DFT results

ramsdellite titanium dioxide (Pnma) (+2% biaxial strain in the (100) plane) was studied in GFN1-xTB (tight binding), where its volume per atom equals 10.1 Å^3/atom. In experiments on unstrained TiO2 (Pnma), the volume is 11.43 Å³/atom (diffraction).

CuMo2Al3 (P4/mmm) (+2% biaxial strain in the (001) plane) was studied in PET-OMAD-S (machine-learned potential), where its volume per atom equals 15.0 Å^3/atom.

Cr2Lu2C3 (C2/m) was studied in PET-MAD-S 1.6 (machine-learned potential), where its volume per atom equals 12.5 Å^3/atom.

Er2TeS (R-3m) was studied in HSE06 hybrid DFT (remark: doubtful), where its volume per atom equals 24.1 Å^3/atom.

Within EAM (force field), Pt2NiAg3 (C2/m) is found to have a volume per atom of 14.9 Å^3/atom.

Within MACE-MPA-0 (machine-learned potential), AgCo (R-3m) (at 2 GPa) is found to have a volume per atom of 14.4 Å^3/atom.

Mn2Ag2NiO6 (R3) (at 6 GPa) was studied in HSE06 hybrid DFT, where its volume per atom equals 11.0 Å^3/atom.

Ni4PdMnFe2 (P4/mmm) was studied in r2SCAN meta-GGA, where its volume per atom equals 12.0 Å^3/atom.

AsSbSeTe2 (C2) was studied in DFT (PBEsol), where its volume per atom equals 28.2 Å^3/atom.

Sc2Ge2O7 (C2/m) (at 9 GPa) was studied in rigid-ion Morse (force field), where its volume per atom equals 12.0 Å^3/atom.

Sr5SSe4 (Immm) was studied in SevenNet-0 (machine-learned potential), where its volume per atom equals 30.6 Å^3/atom.

Ag3Ni5 (Cmmm) was studied in HSE06 hybrid DFT (remark: doubtful), where its volume per atom equals 14.3 Å^3/atom.

Within r2SCAN meta-GGA, Pb2NiBa (Cmcm) is found to have a volume per atom of 28.3 Å^3/atom.

Sn4Ir3 (C2/m) was studied in DFT (PBEsol), where its volume per atom equals 19.8 Å^3/atom.

Within DFT (PBEsol), Al4Ni4Ru3FeMn4 (P-43m) is found to have a volume per atom of 12.1 Å^3/atom.

Within HSE06 hybrid DFT, V2PdCu (P4/mmm) is found to have a volume per atom of 13.1 Å^3/atom.